| compound | symmetry | system | functional | remark | result | observed |
|---|---|---|---|---|---|---|
| Y₂AlGaO₄S₂ | I4mm, tetragonal | - | HSE06 | - | average volume per atom 14.9 Å³/atom | - |
| Rh3Cu6InSn2 | C2/m | +1.5% shear strain between [010] and [100] | PET-OMat-S (machine-learned potential) | - | E_strained − E_unstrained 0.551 meV per atom; shearing stress (τ) 0.805 GPa | - |
| Al₄SeS₃ | Cm, monoclinic | - | PBEsol+D3(BJ) | - | average volume per atom 21.3 Å³/atom | - |
| yttrium nitride Y₄N₃ | I4/mmm, tetragonal | - | PBEsol | - | electronic DOS in a window of about ±0.2 eV centered on the Fermi energy 0.347 states/eV per atom | - |
| BeZnCd2SeTe3 | Amm2 | - | HISS+SOC | - | m_e* 0.15 m_e | - |
| chromium copper scandium nitride CrCu₂ScN | P4/mmm, tetragonal | - | rev-vdW-DF2 | - | enthalpy of formation 0.08 eV/atom | - |
| indium scandium nitride In₂Sc₃N₅ | C2/m, monoclinic | - | LC-ωPBE | - | computed minimum direct band gap 7.383 eV | - |
| MnP-type NiSi | Pnma | +2% biaxial strain in the (100) plane, other dimensions held | PET-OMAD-S (machine-learned potential) | without LO-TO splitting | highest optical phonon frequency at Γ 386 1/cm | NiSi (Pnma): highest zone-centre phonon 398 cm⁻¹ (film, Raman scattering at room temperature) |
| Ca₃NP | P6₃/mmc, hexagonal | - | HSE06 | - | mass density 2.569 g cm⁻³; mean nearest-neighbour distance 2.490 Å; length of lattice vector a 6.515 Å; c lattice constant 5.809 Å; mean P–neighbor distance (12 nearest neighbors) 3.388 Å | - |
| Sn₂GeS₃ | Cm, monoclinic | - | HSE03 | - | average volume per atom 24.0 Å³/atom | - |
| tantalum niobium vanadium nitride TaNbVN₃ | P6̄, hexagonal | - | PBEsol | - | electronic DOS in a window of about ±0.2 eV centered on the Fermi energy 0.246 states/eV per atom; G_VRH 174.6 GPa; polycrystalline Young's modulus (Hill) 439.8 GPa; c11 516.8 GPa; c12 222.5 GPa; c13 150.4 GPa | - |
| Tl₂H₂I₃Br | Fmm2, orthorhombic | (001) biaxial strain, ε = +0.5% | r2SCAN | - | lowest zone-centre optic mode frequency (negative when imaginary) 18.67 1/cm | - |
| Al₃NP₂ | P3m1, trigonal | - | PBEsol | - | G_VRH 47.13 GPa; polycrystalline Young's modulus (Hill) 122.6 GPa; c11 161.2 GPa; c12 68.50 GPa; c13 59.50 GPa; c33 232.1 GPa | - |
| HgMg₃S₂Te₂ | R3m, rhombohedral | - | PET-OMat-S (machine-learned potential) | - | enthalpy of formation -0.88 eV/atom | - |
| lithium magnesium antimonide LiMgSb | P6₃mc, hexagonal | - | r2SCAN | - | enthalpy of formation -0.63 eV/atom | - |
| Ni-Nb-Al compound NiNbAl₂ | P4/mmm, tetragonal | - | PET-OMAD-S (machine-learned potential) | without LO-TO splitting | highest optical phonon frequency at Γ 386 1/cm | - |
| cesium lanthanum selenide CsLaSe₂ | P3̄m1, trigonal | - | PET-OMat-S (machine-learned potential) | without LO-TO splitting | highest optical phonon frequency at Γ 155 1/cm | - |
| B5P2AsBiSb | P1 | - | DD-RSH-CAM+SOC | - | computed band gap E_g 1.46 eV | - |
| SnGe₃Te₄ | R3m, rhombohedral | - | LDA (VWN) | doubtful: it includes the strain energy of another functional's geometry | mixing energy relative to GeTe and SnTe in the R3m structure 21.79 meV per atom | - |
| calcium iron silicide CaFe₂Si₂ | I4/mmm, tetragonal | under uniaxial strain of +1% in the [100] direction | r2SCAN | - | c lattice constant 10.50 Å; mass density 4.415 g cm⁻³; mean nearest-neighbour distance 2.491 Å; minimum distance from Fe to its nearest neighbors 2.364 Å; longest Fe bond length in the first coordination shell 2.380 Å; mean strain normal to the load axis -0.366 % | unstrained CaFe2Si2 (I4/mmm): c = 10.185 Å (powder X-ray diffraction) |
| Al₇PSb₆ | I4̄m2, tetragonal | - | r2SCAN | - | lowest zone-centre optic mode frequency (negative when imaginary) 44.90 1/cm; direction-averaged lattice contribution to the thermal conductivity at 300 K 29.77 W/m·K; basal-plane (⊥ c) lattice thermal conductivity at T = 300 K 34.66 W/m·K; average lattice thermal conductivity of the isotopically pure crystal at 300 K 30.58 W/m·K | - |
| gallium scandium nitride Ga₂Sc₃N₅ | R3m, rhombohedral | - | r2SCAN | - | average volume per atom 13.2 Å³/atom | - |
| CaAgAsO₄ | I4̄, tetragonal | - | MACE-MPA-0 (machine-learned potential) | - | average volume per atom 19.0 Å³/atom | - |
| MgZn₂SeTe₂ | Imm2, orthorhombic | [100]–[010] shear strain: +4.5% | r2SCAN+D3(BJ)-ATM+SOC | - | E_strained − E_unstrained 2.289 meV per atom; shearing stress (τ) 0.590 GPa | - |
| Mn-Al compound MnAl₅ | P6̄2m, hexagonal | (0001) biaxial strain, ε = +1.5% | r2SCAN | - | average volume per atom 14.4 Å³/atom | - |
| Au-Pt compound AuPt | Pmmn, orthorhombic | - | optB88-vdW | - | average volume per atom 16.9 Å³/atom | - |
| strontium hexafluorozirconate (SrZrF₆) | Fm3̄m, cubic | - | HSE06 | - | computed band gap E_g 9.35 eV | - |
| GaB₂NP₂ | P3m1, trigonal | at the lattice parameters of GaB₂NAs₂ | PBEsol | - | computed minimum direct band gap 0.552 eV | - |
| Ni-Au-In compound Ni₂AuIn | P4/mmm, tetragonal | at the lattice parameters of Pd₂AuIn | AM05 | - | magnetic moment per atom 0.00 μB/atom | - |
| Cs₂RbKClF₃ | Pm, monoclinic | - | r2SCAN | - | mean F–neighbor distance (6 nearest neighbors) 2.976 Å; mean Cl–neighbor distance (6 nearest neighbors) 3.206 Å | - |
| InGa4P3Sb2 | R3m | +3% biaxial strain in the (0001) plane | PET-OMAD-S+D3(BJ) (machine-learned potential) | - | E_strained − E_unstrained 16.81 meV per atom; mean in-plane normal stress in the tension-positive convention 3.647 GPa | - |
| SnMoS₂Se₂ | P3m1, trigonal | - | rVV10 | - | enthalpy of formation -0.36 eV/atom | - |